First-principles data

Q: What does DFT-LDA give for Co3NiGe4 (R3) (-0.8% biaxial strain in the (0001) plane) (remark: doubtful: the k-mesh, or the interpolation on it, may be too coarse)?
A: The density of states N(E) averaged over approximately E_F ± 0.2 eV is 0.424 states/eV per atom.

Task: estimate the CHGNet 0.3.0+D3(BJ) (machine-learned potential) result for Bi2S3 (R-3m).
Answer: mean atomic volume 25.2 A^3/atom
Measurements on Bi2S3 (Pnma) find a volume of 25.11 Å³/atom (diffraction).

Q: What does rev-vdW-DF2 give for Au2Ga (I4/mmm)?
A: The frequency of the lowest Γ-point optical mode (negative values denote imaginary frequencies) is 83.96 cm-1.

Task: estimate the GGA-PBEsol result for Ruddlesden-Popper Ba2SnO4 (I4/mmm) (+3% biaxial strain in the (110) plane).
Answer: frequency of the lowest Γ-point optical mode (negative values denote imaginary frequencies) 63.64 cm-1, average ε_∞ 4.386 and n_∞ (orientational average) 2.094

Q: What does GGA-PBEsol give for ReLi2Cl6 (R-3) (remark: not the ground state)?
A: The magnetization M is 0.33 Bohr magnetons per atom.

Q: What does DFT-LDA give for CsCdClI2 (Pmmm) (+1% biaxial strain in the (010) plane)?
A: The hole effective mass m_h* harmonically averaged over directions is 0.621 mₑ.

Q: What does GGA-PBEsol give for Ba2HfZrO6 (P4/mmm) (at 3 GPa)?
A: The static relative permittivity is 48.9.

Q: What does GGA-PBEsol give for MgHg7O8 (P3m1)?
A: The calculated band-gap energy is 0.00 eV.

Q: What does GGA-PBE give for CoWP (Pnma)?
A: The lattice parameter a is 5.789 Å, the lattice parameter b is 3.754 Å, the c lattice constant is 6.743 Å, the density ρ is 12.41 g/cc, the average nearest-neighbour interatomic distance is 2.252 Å and the shortest W–X distance (X in the first shell) is 2.383 Å.

Q: What does r2SCAN meta-GGA give for CdSnO3 (C2/m) (-3% biaxial strain in the (001) plane, other dimensions held)?
A: The average nearest-neighbour interatomic distance is 2.045 Å, the shortest Sn–X distance (X in the first shell) is 1.964 Å and the first-shell Sn bond distance (max.) is 2.098 Å.

Task: estimate the PBEsol+D3 result for defect chalcopyrite CdGa2Se4.
Answer: hole effective mass m_h* harmonically averaged over directions 0.296 mₑ

Task: estimate the GGA-PBEsol result for Nb2Ru4CuAl3 (Amm2).
Answer: mean atomic volume 14.1 A^3/atom

Q: What does GGA-PBE give for Ruddlesden-Popper Ba2ZrO4 (I4/mmm)?
A: The bulk modulus B_0 is 106 GPa.

Task: estimate the r2SCAN meta-GGA result for Sc2AsPO8 (I-4m2) (+0.75% biaxial strain in the (001) plane).
Answer: out-of-plane strain normal to (001) -0.441 %

Task: estimate the PET-MAD-S 1.6+D3(BJ) (machine-learned potential) result for SnGe3 (P-6m2) (-1% biaxial strain in the (0001) plane).
Answer: strain energy per atom 1.862 meV atom⁻¹ and avg. in-plane stress (+ = tension) -1.178 GPa

Task: estimate the r2SCAN meta-GGA result for In5Al3N8 (C2/m) (+0.5% biaxial strain in the (010) plane).
Answer: hole effective mass m_h* harmonically averaged over directions 0.697 mₑ, strain energy per atom 0.686 meV atom⁻¹ and avg. in-plane stress (+ = tension) 2.261 GPa